DFT results

Crystal	Space group	System	measured	Method	Remark	Calculated band gap [eV]
ordered Bi2S1.5Te1.5	Cm, monoclinic	sheet, 2-layer-thick film	bulk Bi2S1.5Te1.5 (alloy, R-3m): band gap = 0.2 eV (ARPES at 10-80 K)	HSEsol	-	0.7
PdSeS	Pca21, orthorhombic	-	PdSeS (PdS2 type): band gap = 0.65 eV	rSCAN	doubtful: so small a gap may close between the k-points	0.1
Sn2SSe3	P21/m	sheet, 1 layer	-	r²SCAN	-	1.2
(11-20) ordered GaP0.6As0.4 surface	R3m, rhombohedral	film thickness 7.9 Å	bulk GaP0.6As0.4 (alloy, F-43m): band gap = 2.1 eV (300 K)	HSE03	-	1.7
ordered In0.6Ga0.4P	Imm2, orthorhombic	-	-	HSE06@PBE	-	1.4
reidite (ZrSiO4)	I41/a	(001) surface, 10.5 Å film	bulk ZrSiO4 (body-centred tetragonal, I41/amd): band gap = 6.5 eV (approximate experimental value)	HSE06@PBE	-	6.3
PtHfS4	P2/m, monoclinic	sheet, 2-layer-thick film	-	GGA-PBEsol	-	0.9
(11-20) ordered SnS0.5Se0.5 surface	R-3m, rhombohedral	film thickness 8.3 Å	-	GGA-PBEsol	-	0.7
ordered Hf0.5Zr0.5Se2	C2/m, monoclinic	sheet, 2-layer-thick film	-	HSEsol	-	0.9
(11-20) Al2O3 surface	R3m, rhombohedral	film thickness 6.0 Å	bulk Al2O3 (phase not stated): band gap = 8.8 eV (direct)	HSE06@PBE	-	5.8
(11-20) AlGaInP3 surface	P3m1, trigonal	film thickness 5.9 Å	-	HSE06@PBE	-	1.2
Sn5MgO6	Pmm2, orthorhombic	-	-	PBE+D3(BJ)	-	0.2